Task: estimate the revPBE result for tetragonal BaCaNb2O6 in No. 123.
Answer: cell volume per atom 13.8 A^3/atom

Task: estimate the vdW-DF-cx result for rhombohedral Cd2SSe in No. 166.
Answer: cell volume per atom 21.3 A^3/atom

Q: What does PBE+D3(BJ) give for Ba2C in R-3m?
A: The cell volume per atom is 34.5 A^3/atom.

Q: What does PET-OMAD-S (machine-learned potential) give for tetragonal Pb2HfSnO6 in No. 99 (+1% (001) biaxial strain)?
A: The cell volume per atom is 14.1 A^3/atom.

Task: estimate the GGA-PBEsol result for orthorhombic LaCoAl4 in No. 51.
Answer: cell volume per atom 17.7 A^3/atom
As measured, it has a volume of 18.40 Å³/atom (diffraction).

Q: What does non-SCC DFTB (tight binding) give for high quartz (SiO2) (uniaxial strain ∥ [11-20]: -1%)?
A: The cell volume per atom is 13.0 A^3/atom.
As measured, unstrained SiO2 (P6222) has a volume of 13.23 Å³/atom (diffraction).

Task: estimate the GGA-PBEsol result for hexagonal MgZnO2 in No. 187 (-2.25% (10-10) biaxial strain).
Answer: cell volume per atom 11.0 A^3/atom

Q: What does GGA-PBEsol give for CoNiAl in P3m1?
A: The cell volume per atom is 11.4 A^3/atom.

Task: estimate the LDA result for trigonal InGaSSe in No. 156 (+2.4% (0001) biaxial strain).
Answer: cell volume per atom 24.6 A^3/atom

Q: What does optB86b-vdW give for tetragonal Ta2RuCo in No. 123 (remark: not the ground state)?
A: The cell volume per atom is 14.9 A^3/atom.

Q: What does rigid-ion Morse (force field) give for SnSi3O8 in C2/m?
A: The cell volume per atom is 9.2 A^3/atom.

Task: estimate the PET-OMat-S (machine-learned potential) result for orthorhombic LiFePO4 in No. 62 (+1% (001) biaxial strain).
Answer: cell volume per atom 10.9 A^3/atom
In experiments on unstrained LiFePO4 (Pnma), the volume is 10.39 Å³/atom (293 K, diffraction).